At the hybrid DFT (HSE06) level, Sr4ZrTi3O12 [Pmmm] (at 4 GPa) shows a computed band gap of 3.6 eV.
According to HSE06@PBE, Al2 In1 P3 [P3m1, no. 156] (-1% [1-100] uniaxial strain) has a computed band gap of 1.9 eV.
According to revPBE+D3(BJ), 2H-SnS2 [P-3m1] (-3.6% biaxial strain in the (0001) plane, other dimensions held) has a computed band gap of 1.0 eV. Measurements on unstrained SnS2 (P-3m1) find a band gap of 2.14 eV (300 K, optical absorption).
According to GW (G0W0@PBE), antifluorite lithium selenide [Fm-3m, no. 225] has a computed band gap of 4.5 eV.